Calculated properties

According to rev-vdW-DF2, W3Si4 in I4/mmm (remark: doubtful: it includes the strain energy of another functional's geometry) has a ΔH_f of -0.28 eV per atom.
At the MACE-MPA-0 (machine-learned potential) level, Co2Ag2Cu in R3m shows a ΔH_f of 0.36 eV per atom.
According to PET-OMAD-S (machine-learned potential), PdInCl6 in P-1 has a ΔH_f of -0.70 eV per atom.
According to HSE06, MnCo4Al2In in Pmmm (remark: doubtful) has a ΔH_f of -0.21 eV per atom.
At the PET-OMAD-S (machine-learned potential) level, Rb2CdSiTe4 in I-42m shows a ΔH_f of -0.58 eV per atom.
At the SG4 level, AuSnBi in Fddd (remark: doubtful: it includes the strain energy of another functional's geometry) shows a ΔH_f of -0.10 eV per atom.
At the PET-OMat-S+D3(BJ) (machine-learned potential) level, rhombohedral BiAlCl6 in R-3, no. 148 shows a ΔH_f of -1.49 eV per atom.
At the LDA level, tetragonal Zr2PdSi2 in P4/mbm, no. 127 (remark: doubtful: it includes the strain energy of another functional's geometry) shows a ΔH_f of -0.99 eV per atom.
According to BEEF-vdW, Y2Pt2In in Immm has a ΔH_f of -0.99 eV per atom.
According to LAK, tetragonal TiW2Al5 in P4/mmm, no. 123 (remark: doubtful: it includes the strain energy of another functional's geometry) has a ΔH_f of -0.19 eV per atom.
According to HSE06, cubic Sc2RhCu in Fm-3m, no. 225 has a ΔH_f of -0.75 eV per atom.
According to MACE-MPA-0 (machine-learned potential), orthorhombic ordered TlAgSe0.5S0.5 in Ima2, no. 46 has a ΔH_f of -0.23 eV per atom.
According to vdW-DF2, tetragonal ordered Cd0.8Zn0.2Se0.2Te0.8 in I-4m2, no. 119 has a ΔH_f of -0.49 eV per atom.
According to r²SCAN+D4, rhombohedral CdHg2S2Se in R3m, no. 160 has a ΔH_f of -0.40 eV per atom.
According to optPBE-vdW, Sr2LuO3F in P4/nmm (remark: doubtful: it includes the strain energy of another functional's geometry) has a ΔH_f of -3.45 eV per atom.
At the PBEsol level, monoclinic Ba2Au2HfS5 in C2/m, no. 12 shows a ΔH_f of -1.31 eV per atom.
According to RPA@r²SCAN, orthorhombic IrGe in Pnma, no. 62 has a ΔH_f of -0.31 eV per atom. When IrGe (Pnma) is measured, the formation enthalpy is -66.21 kJ/mol, or -0.3431 eV/atom (direct synthesis calorimetry).
At the PET-OMAD-S (machine-learned potential) level, tetragonal Ba4Mg3Li in P4/mmm, no. 123 shows a ΔH_f of -0.02 eV per atom.
At the BEEF-vdW level, orthorhombic PdLi4 in Immm, no. 71 shows a ΔH_f of -0.24 eV per atom.
At the mBEEF level, tetragonal Ba2CaRuO6 in I4/m, no. 87 (remark: not the ground state; doubtful: it includes the strain energy of another functional's geometry) shows a ΔH_f of -2.44 eV per atom.
At the PBEsol level, cubic palladium silicide in Fm-3m, no. 225 shows a ΔH_f of -0.66 eV per atom. When Pd2Si (P-62m) is measured, the formation enthalpy is -240 kJ/mol, or -0.828 eV/atom (298 K).
At the MACE-MPA-0 (machine-learned potential) level, trigonal Ti2TaV3C4 in P-3m1, no. 164 shows a ΔH_f of -0.49 eV per atom.
According to r2SCAN, tetragonal W3Ag2Ni in P4/mmm, no. 123 has a ΔH_f of 0.55 eV per atom.
At the HSE06 level, trigonal Pb7Bi2 in P-31m, no. 162 (remark: doubtful: it includes the strain energy of another functional's geometry) shows a ΔH_f of 0.04 eV per atom.